Simulation summary

When barium manganese fluoride (Cmc2$_1$) (FM spin arrangement) is calculated with PBEsol, the calculated E$_{gap}$ is 1.6 eV. When Ba3 O9 Pb2 Zr1 (P4/mmm) is calculated with MACE-MPA-0 (machine-learned potential), the K$_0$ is 113 GPa. We ran PET-MAD-S 1.6 (machine-learned potential) on As1 Ga6 P2 Sb3 (P3m1) (+1.5% shear, axes [0001] and [11-20]) and found that its strain-induced change in total energy is 0.561 meV per atom and its shear component of the stress tensor is 0.494 GPa. When fcc platinum is calculated with r2SCAN, the average volume per atom is 15 Å^3/atom. Measurements on Pt (Fm-3m) find a volume of 15.08 Å³/atom (diffraction).